Calculated properties

formula  space group  case  method  theoretical minimum direct energy gap [eV]  experiment
trigonal Ba<sub>3</sub>Hf<sub>2</sub>SnO<sub>9</sub>  P-3m1  -  BLYP  4.559  -
CaGeO3  Cmcm  on the lattice of CaSnO3  r²SCANh  2.783  -
cubic Al<sub>3</sub>InAs<sub>4</sub>  P-43m  at 3 GPa  r²SCAN0  2.996  -
rhombohedral AgGeP  R3m  -  r2SCAN  1.472  -
tetragonal BeCN<sub>2</sub>  I-4m2  -2% axial strain in the [001] direction  r2SCAN  4.779  -
trigonal AgAlSe<sub>2</sub>  P3m1  -  DD-RSH-CAM  2.031  AgAlSe2 (I-42d): band gap 2.55 eV
tetragonal Mg<sub>2</sub>ZnN<sub>2</sub>  I4/mmm  +2% strain along [100], no Poisson relaxation  PBE0-1/3  2.662  -
tetragonal Ca<sub>4</sub>PbTe<sub>5</sub>  I4/mmm  at 1 GPa  HSE06  1.693  -
hexagonal Ba<sub>3</sub>As<sub>2</sub>P  P-62m  -  HSE06  1.181  -
orthorhombic PbSnSeS  Pmm2  +3% (100) biaxial strain  BEEF-vdW  0.180  -
BeCd3Se2Te2  Cmm2  -  LDA  0.871  -
trigonal TiSi<sub>2</sub>C<sub>3</sub>  P3m1  +1% (10-10) biaxial strain  RS-DDH  1.779  -